DFT results

When Mg2Pd3Sb (P-3m1) is calculated with DFT-PBEsol, the volume is 16 Å³/atom. We ran DFT (r2SCAN) on Cu on the Mg site (Cu_Mg) in antifluorite magnesium plumbide (1 of 16 replaced) and found that its lattice constant a is 6.785 Å, its mean distance from the doped site to its 4 nearest neighbours is 2.880 Å and its change in volume per atom is -1.530 %. When As on the P site (As_P) (site 3 of 3) in Al₄NP₃ (R3m, #160) (1 of 12 replaced) is calculated with r2SCAN-L (remark: doubtful: it includes the strain energy of another functional's geometry), the substitution energy is 0.5 eV. When Ba₂LaCo₂TaO₈ (P4/mmm, #123) is calculated with hybrid DFT (HSE06), the largest spin moment on one atom is 2.619 μB. When rhombohedral bismuth selenide (R3̄m, #166) is calculated with rev-vdW-DF2, the theoretical widest gap near the Fermi level is 0.338 eV and the theoretical gap between filled and empty levels is 0.338 eV. In the lab, it shows a band gap of 0.22 eV (rhombohedral tetradymite, 10 K, luminescence). We ran DD-r2SCANH on Ca on the Ba site (Ca_Ba) in Ba₂SrHf₂O₇ (I4/mmm, #139) (1 of 4 replaced) and found that its theoretical widest gap near the Fermi level is 6.348 eV and its theoretical gap between filled and empty levels is 6.348 eV. When W₅Ir₄Ni(110) surface (P4/mmm, #123) (film 3.9 angstroms in thickness) is calculated with DFT-PBEsol, the work function is 4.6 eV. We ran DFT-PBEsol on a neutral In monovacancy (V_In) (site 1 of 3) in YSc₃In₃N₇ (Cm, #8) (42-atom cell, μ_i = μ_i(pure element)) (remark: doubtful) and found that its defect formation energy is 5.0 eV. When a (100)-oriented film of AuIn₃ (t ≈ 10 Å, outermost In atoms replaced with Ag) is calculated with hybrid DFT (HSE06), the theoretical band gap is 0.0 eV. When ordered SnS₁.₅Te₀.₅ (C2/m, #12) is calculated with HSE03, the theoretical smallest direct gap is 1.121 eV. When a neutral Ti monovacancy (V_Ti) in TiGeO₄ (I4₁md, #109) (calculated in a cell of 48 atoms) is calculated with hybrid DFT (HSE06) (remark: doubtful), the net spin moment of the cell is 4 μB. We ran DFT (r2SCAN) on As on the Se site (As_Se) (site 4 of 6) in MgCd₃Zn₂Se₆ (Cm, #8) (1 of 18 replaced) and found that its net spin moment of the cell is 0.998 μB and its largest spin moment on one atom is 0.235 μB. When Al₄PAs₂Sb (I4̄2m, #121) is calculated with hybrid DFT (HSE06), the volume is 24 Å³/atom. We ran EV93 on MgCd₃Zn₂Te₅Se (Cm, #8) and found that its theoretical band gap is 1.2 eV. When IrTe₅ (C2/m, #12) is calculated with MS1 (remark: doubtful: it includes the strain energy of another functional's geometry), the energy of formation is -0.1 eV/atom. When a neutral Sb antisite on the Cu site (Sb_Cu) in Ni₈CuSn₂Sb (Cm, #8) (calculated in a cell of 48 atoms) is calculated with hybrid DFT (HSE06), the density of states within about 0.4 eV of the Fermi level is 0.397 states/eV per atom. We ran DFT (r2SCAN) on F on the N site (F_N) (site 4 of 4) in VW₄CN₄ (P3m1, #156) (1 of 16 replaced) and found that its substitution energy is 1.3 eV. When Zr₂AlN(112̄0) surface (R3̄m, #166) (film 9.6 angstroms in thickness) is calculated with DFT-PBEsol, the surface energy is 2.0 J/m2. When the (100) surface of Zn3SSeTe (Imm2) (10.1 Å film) is calculated with DFT-PBEsol, the electron affinity is 3.8 eV. When a (112̄0)-oriented film of Pt₂Ag (~12 Å thick ({110} of the parent cubic lattice)) is calculated with hybrid DFT (HSE06), the theoretical band gap is 0.0 eV. We ran HSE06+D3(BJ) on a neutral P-on-Zr antisite (site 3 of 3) in Zr5P2Se4 (C2/m) (33-atom cell) and found that its density of states within about 0.4 eV of the Fermi level is 0.254 states/eV per atom. We ran DFT-PBEsol on a neutral Ru monovacancy (V_Ru) in RuRh₃Co₂Al₆ (P4/mmm, #123) (calculated in a cell of 48 atoms) and found that its density of states within about 0.4 eV of the Fermi level is 0.321 states/eV per atom, its spin polarisation near the Fermi level is 7.98 %, its net spin moment of the cell is 1.659 μB and its largest spin moment on one atom is 0.263 μB. We ran DFT-PBEsol on Mn substituting for Hf in rock-salt HfN (Fm-3m) (3.7% Mn) (remark: doubtful) and found that its density of states within about 0.4 eV of the Fermi level is 0.275 states/eV per atom, its net spin moment of the cell is 3.744 μB and its largest spin moment on one atom is 3.690 μB. We ran SOGGA on BaNi₃Ga₂(001) surface (P1̄, #2) (film 13.9 angstroms in thickness) (remark: doubtful: it includes the strain energy of another functional's geometry) and found that its surface energy is 0.9 J/m2. When Fe₅Pt₄Pd (P2/m, #10) is calculated with vdW-DF (remark: doubtful: it includes the strain energy of another functional's geometry), the energy of formation is -0.2 eV/atom. When InAu₂SbBi₂ (R3m, #160) is calculated with DFT-PBEsol, the lowest optical phonon at the zone centre (negative if imaginary) is 34.70 cm⁻¹. When the (100) surface of Mg2C3 (Pnnm) (15.8 Å film) is calculated with r2SCAN+D4, the theoretical band gap is 1.7 eV. We ran PET-OMat-S (machine-learned potential) on PdRhNi₂AsP (P4mm, #99) and found that its shear modulus (Hill average) is 40.45 GPa, its Young's modulus (Hill average) is 113.0 GPa, its elastic constant C11 is 214.9 GPa, its elastic constant C12 is 160.7 GPa, its elastic constant C13 is 147.7 GPa and its elastic constant C33 is 322.1 GPa. When the (11-20) surface of La2PdNiSb2 (P-6m2) (4.5 Å film) is calculated with DFT (r2SCAN), the mean distance to the nearest neighbour is 2.638 Å, the distance between the film's outermost nuclei is 2.950 Å and the shortest distance between two atoms is 2.523 Å. When MgCu2In2S5 (Cm) is calculated with DFT-PBEsol (remark: doubtful: the gap is so narrow that the bands may be crossed or inverted), the theoretical smallest direct gap is 0.119 eV. When a neutral Sc self-interstitial (Scᵢ) in LaScC (Pmmn, #59) (calculated in a cell of 36 atoms) is calculated with r2SCAN+SOC, the density of states within about 0.4 eV of the Fermi level is 0.743 states/eV per atom. We ran hybrid DFT (HSE06) on a neutral Cr monovacancy (V_Cr) in CrAsSe (P2₁3, #198) (calculated in a cell of 24 atoms) and found that its mean outward shift of the defect site's first shell of neighbours is 0.138 Å and its largest shift of a host atom is 0.302 Å.